DFT results

GGA-PBEsol gives TaHfC2 (space group P4/mmm) an energy of formation of -0.9 eV per atom.
revPBE gives B2 YZn (space group Pm-3m) an energy of formation of -0.4 eV per atom. Measurements on it find a formation enthalpy of -89.7 kJ/mol (give or take 0.023, extrapolated from higher temperatures, at 298 K, from the vapour pressure of zinc).
PET-OMat-S (machine-learned potential) predicts that C2HfVW (space group R3m) has an energy of formation of -0.5 eV per atom.
GGA-PBE predicts that Cl3ILi4 (space group Pm-3m) has an energy of formation of -1.6 eV per atom.
GGA-PBE predicts that Al2N3Sc (space group I-4m2) has an energy of formation of -1.4 eV per atom.
GGA-PBEsol predicts that CaNi2P2 (space group I4/mmm) has an energy of formation of -0.9 eV per atom.
GGA-PBEsol predicts that CuMgP (space group P63/mmc) has an energy of formation of -0.4 eV per atom.
WC gives Mo2N4TiZr (space group P4mm) (remark: doubtful: it includes the strain energy of another functional's geometry) an energy of formation of -1.3 eV per atom.
PET-OMAD-S (machine-learned potential) predicts that BrCl3H4Sr4 (space group I4mm) has an energy of formation of -1.6 eV per atom.
r2SCAN meta-GGA predicts that Si3Sn5 (space group P-43m) (remark: doubtful: it includes the strain energy of another functional's geometry) has an energy of formation of 0.2 eV per atom.
GGA-PBE predicts that AgMo3 (space group Pm-3m) has an energy of formation of 0.4 eV per atom.
GGA-PBE predicts that PdAs2 (space group Pa-3) (remark: doubtful: it includes the strain energy of another functional's geometry) has an energy of formation of -0.3 eV per atom.